First-principles data

| compound | symmetry | experimental value | theory | result |
|---|---|---|---|---|
| orthorhombic Ga₄SnS₇ | Pmn2₁, #31 | Ga4SnS7 (Pc): band gap 3.1 eV | r²SCAN | computed band gap 2.97 eV |
| tetragonal Cs₃TcF₇ | P4/mbm, #127 | - | r²SCAN | mean Bader basin volume (Cs) 35.1 Å³; mean Bader basin volume (Tc) 10.3 Å³; mean Bader basin volume (F) 16.0 Å³ |
| orthorhombic K₂TlNbO₄ | Fmm2, #42 | - | r²SCAN | electrons per atom (filled shells, K 3p) 6.0; band centre from the valence band top (filled shells, K 3p) -12.27 eV; electrons per atom (filled shells, Tl 6s) 1.8; band centre from the valence band top (filled shells, Tl 6s) -3.71 eV; electrons per atom (filled shells, Tl 6p) 0.6; band centre from the valence band top (filled shells, Tl 6p) -2.22 eV |
| Tl4CaCdO8 | R3m | - | r²SCAN | wavelength (dip in reflectance) 390 nm; reflectance (dip in reflectance) 14 % |
| CsLiSe | P4/nmm | - | HSE | computed band gap 3.28 eV |
| bixbyite lutetium(III) oxide | - | - | r2SCAN shifted to the HSE06 gap | onset of direct absorption at 10 per μm 6.58 eV; direct absorption at 589 nm 0.00 per μm; efficiency of an ideal solar cell 0.5 μm thick by direct absorption 0.0 % |
| tetragonal ordered Ta₀.₅Nb₂.₅Ir | P4̄m2, #115 | - | r²SCAN | mean Bader charge (Ta) 0.73 e; mean Bader charge (Nb) 0.77 e; mean Bader charge (Ir) -2.28 e |
| tetragonal RbPaO₂S | P4mm, #99 | - | r2SCAN with spin–orbit coupling | r2SCAN gap with the coupling 1.96 eV |
| Bi2TeO6 | Cmce | - | r²SCAN | mean Bader basin volume (Bi) 17.8 Å³; mean Bader basin volume (Te) 8.6 Å³; mean Bader basin volume (O) 12.8 Å³ |
| orthorhombic BaCuBi₂ | Cmcm, #63 | - | r2SCAN+rVV10 | electrons per atom (filled shells, Ba 5p) 6.0; band centre from the Fermi level (filled shells, Ba 5p) -14.03 eV; electrons per atom (filled shells, Cu 3d) 9.8; band centre from the Fermi level (filled shells, Cu 3d) -3.00 eV; electrons per atom (filled shells, Bi 6s) 1.8; band centre from the Fermi level (filled shells, Bi 6s) -10.98 eV |
| rhombohedral SrPdZn₂ | R3̄m, #166 | - | r²SCAN | interband ε2 (0.5 eV) 37; interband ε2 (0.75 eV) 44; interband ε2 (1 eV) 21; interband ε2 (1.25 eV) 12; interband ε2 (1.5 eV) 11; interband ε2 (2 eV) 6.2 |
| tetragonal PdCu₂Au₉ | P4/mmm, #123 | - | r²SCAN | resistivity times mean free path along worst axis 10.7 ×10⁻¹⁶ Ω m² |
| rhombohedral Ti₂IrN | R3̄m, #166 | - | r²SCAN | resistivity times mean free path along worst axis 19.3 ×10⁻¹⁶ Ω m² |
| orthorhombic LaSbTe | Pnma, #62 | - | r2SCAN+rVV10 | mean Bader basin volume (La) 22.6 Å³; mean Bader basin volume (Sb) 32.3 Å³; mean Bader basin volume (Te) 38.9 Å³ |
| Sc2Zr5In | Amm2 | - | r²SCAN | interband ε2 (3 eV) 16; interband ε2 (5 eV) 7.6 |
| BaIrPdGa2 | P4/nmm | - | r²SCAN | states at the Fermi level 0.53 per eV per atom |